Simulation summary

Compound & Space group & Theory & Remark & Volume [Å³/atom] & experimental value \\
\hline
Sc4FeBi & C2/c & r²SCAN+SOC & - & 23 & - \\
Cd3 Mg2 S1 Se4 & Cm & WC & - & 27 & - \\
Rh3 Ta2 & Fdd2 & PET-MAD-S 1.6 (machine-learned potential) & - & 15 & - \\
Ag1 Ga1 P2 S2 Se4 & C2 & MACE-MPA-0+D3(BJ) (machine-learned potential) & - & 22 & - \\
Al5 As4 Ga1 N2 & Cm & PET-OMAD-S (machine-learned potential) & - & 18 & - \\
Cr3Fe3GeAs2 & P-62m & PET-OMat-S (machine-learned potential) & - & 13 & - \\
Ir1 Ti1 & Cmcm & PBEsol & - & 15 & Ir1 Ti1 (P4/mmm): volume 14.74 Å³/atom (diffraction) \\
Hf2 Ni1 Pt1 Si2 & R3m & HISS & - & 17 & - \\
Br2 Cl4 Cs2 Te1 & I4/mmm & rev-vdW-DF2 & - & 34 & - \\
MgZnSi2O6 & C2/c & rigid-ion Morse (force field) & - & 11 & - \\
Pt1 Rb2 Te2 & Immm & r²SCAN+SOC & - & 35 & - \\
S5 Sc6 Se1 & C2/m & PBEsol & - & 17 & - \\
F4 Ni1 Sr1 & Cmc21 & PET-OMat-S+D3(BJ) (machine-learned potential) & not the ground state & 14 & - \\
Al3 In1 N4 & Pm-3m & SevenNet-0 (machine-learned potential) & - & 10 & - \\
Al1 Cu1 Nb1 Ni1 & I-4m2 & MACE-MPA-0 (machine-learned potential) & - & 14 & - \\
HfTiSnS6 & Cm & r²SCAN+rVV10 & - & 22 & - \\
PtPdNi2Si2Ge2 & Pm & PBEsol & - & 14 & - \\
Ca6 Ge3 Si1 Sr2 & Pm & PBEsol & - & 28 & - \\
Lu2 O1 S3 & Cm & PBEsol & - & 19 & - \\
Ba3GeO & Pm-3m & AM05 & - & 31 & - \\
Al4 As6 Ga1 In1 & Cm & PBEsol & - & 24 & - \\
Pb8 S2 Se5 Te1 & I4/mmm & PBEsol & - & 28 & - \\
Ge1 Mg6 O8 & Fm-3m & LDA & - & 10 & - \\
As1 Mn8 P2 Sb5 & Cm & r2SCAN & doubtful: it relaxed to a cell whose proportions differ from the given one's by over 8% & 20 & - \\
HfTi2N3 & C2/m & WC & - & 10 & - \\
Al1 Cr3 Y2 & R-3m & PBEsol & - & 17 & - \\
O6 Pb2 Ti1 Zr1 & Pmm2 & HSE06 & - & 14 & - \\
La1 Mg5 Sr4 & P4/mmm & r2SCAN & - & 36 & - \\
TiPt3Ag2 & P2/m & r2SCAN & - & 16 & - \\
K1 Nb3 O9 Rb2 & P3m1 & HSE06 & - & 13 & - \\
Al1 Ir2 Mo1 & P4/mmm & r²SCAN+SOC & - & 14 & - \\
Pb4 Se4 Sn3 Te4 Zn1 & C2/m & PBEsol & - & 29 & - \\